First-principles data

Within DFT (r2SCAN), orthorhombic Sn4SiGe5 (Imm2, no. 44) is found to have an electronic DOS in a window of about ±0.2 eV centered on the Fermi energy of 0.051 states/eV per atom.
Experiment gives unstrained Ni0.5Pt0.5 (alloy, Fm-3m) an ordered moment of 0.28 μB (for Ni, magnetic diffuse neutron scattering). Within DFT (LDA), rhombohedral NiPt (R-3m, no. 166) (on the lattice of IrPt) is found to have an electronic DOS in a window of about ±0.2 eV centered on the Fermi energy of 1.766 states/eV per atom, a mean Fermi speed of 2.917 10⁵ m/s, a spin polarization near the Fermi level of -68.24 % and a maximum local spin moment of 0.770 μ_B.
trigonal Hf2ZrSe3Te3 (P3m1, no. 156) was studied in LDA+SOC, where its electronic DOS in a window of about ±0.2 eV centered on the Fermi energy equals 0.266 states/eV per atom.
tetragonal HfZrCrN3 (I4mm, no. 107) was studied in AM05, where its electronic DOS in a window of about ±0.2 eV centered on the Fermi energy equals 0.338 states/eV per atom, its spin polarization near the Fermi level equals 3.70 % and its maximum local spin moment equals 2.685 μ_B.
orthorhombic TiNb2Si6 (C222, no. 21) was studied in DFT (LDA), where its electronic DOS in a window of about ±0.2 eV centered on the Fermi energy equals 0.248 states/eV per atom.
Within DFT (r2SCAN), hexagonal Y2GaP3 (P-6m2, no. 187) (remark: doubtful) is found to have an electronic DOS in a window of about ±0.2 eV centered on the Fermi energy of 0.232 states/eV per atom.
hexagonal WTaSi2 (P-6m2, no. 187) was studied in DFT (PBE), where its electronic DOS in a window of about ±0.2 eV centered on the Fermi energy equals 0.506 states/eV per atom and its mean Fermi speed equals 4.606 10⁵ m/s.
orthorhombic TiTaGe4 (F222, no. 22) was studied in DFT (LDA), where its electronic DOS in a window of about ±0.2 eV centered on the Fermi energy equals 0.347 states/eV per atom.
TaHfC2 (P63mc) was studied in DFT (PBE) (remark: doubtful), where its electronic DOS in a window of about ±0.2 eV centered on the Fermi energy equals 0.392 states/eV per atom.
Within DFT (PBEsol), monoclinic IrCoNi2Si4 (Pm, no. 6) (+2.4% biaxial strain in the (001) plane, other dimensions held) is found to have an electronic DOS in a window of about ±0.2 eV centered on the Fermi energy of 0.364 states/eV per atom, a ΔE vs. the undeformed cell of 19.25 meV/atom and a direction-averaged in-plane stress σip (positive for tension) of 9.980 GPa.
Within DFT (LDA), monoclinic PtCo2NiSi4 (Pm, no. 6) is found to have an electronic DOS in a window of about ±0.2 eV centered on the Fermi energy of 0.291 states/eV per atom.
Within PW91, Sc2YN3 (P-3m1) (on the lattice of Sc2InN3) is found to have an electronic DOS in a window of about ±0.2 eV centered on the Fermi energy of 0.027 states/eV per atom.